First-principles data

| formula | symmetry | case | theory | remark | mean electron effective mass [m_e] | experimental value |
|---|---|---|---|---|---|---|
| GaAs | - | pressure: 4 GPa | r²SCAN+rVV10 | - | 0.07 | GaAs (zinc blende, F-43m) at ambient pressure: electron mass = 0.067 m_e (literature value) |
| sphalerite-type CdSe | - | under biaxial strain of -0.5% in the (001) plane | GLLB-SC | - | 0.10 | CdSe (F-43m): electron mass = 0.119 m_e (film, doped, 10.5 nm, 4.2 K, cyclotron resonance) |
| InGa$_2$AlAs$_4$ | No. 115 | lattice fixed to that of InGa$_2$AlP$_4$ | DFT (PBEsol) | doubtful | 0.31 | - |
| GaB$_2$N$_2$P | No. 156 | lattice fixed to that of AlB$_2$N$_2$P | r2SCAN meta-GGA | - | 0.41 | - |
| Rb2O6IBr | R3m | - | DFT-LDA | - | 0.52 | - |
| AlBPSb | No. 156 | pressure: 3 GPa | DFT (PBEsol) | - | 0.26 | - |
| ScGaN2 | R-3m | - | DFT (PBE) | - | 0.50 | - |
| InB$_3$N$_4$ | No. 215 | - | DFT-LDA | - | 0.94 | - |
| K$_4$Br$_3$Cl | No. 221 | - | DFT (PBEsol) | - | 0.39 | - |
| GaAlSb$_2$ | No. 115 | under biaxial strain of +1.2% in the (001) plane | PBEsol+D3(BJ) | - | 0.11 | - |
| antifluorite Li$_2$Se | - | +1.6% uniaxial deformation along [001], cell otherwise fixed | DFT (PBE) | - | 0.38 | - |
| Ga$_4$AsP$_3$ | No. 215 | - | DFT (PBEsol) | - | 0.27 | - |
| 3C-SiC | - | ε_[110] = -0.8%, uniaxial | optB88-vdW | - | 0.30 | unstrained SiC (zincblende, F-43m): electron mass = 0.31 m_e |
| MgAl$_2$GeN$_4$ | No. 82 | lattice fixed to that of MgGa$_2$GeN$_4$ | vdW-DF-cx | - | 0.24 | - |
| BGaP$_2$ | No. 160 | - | DFT-LDA | - | 0.31 | - |
| GeSi$_3$ | No. 156 | under biaxial strain of -1.6% in the (0001) plane | GFN1-xTB (tight binding) | doubtful | 0.35 | - |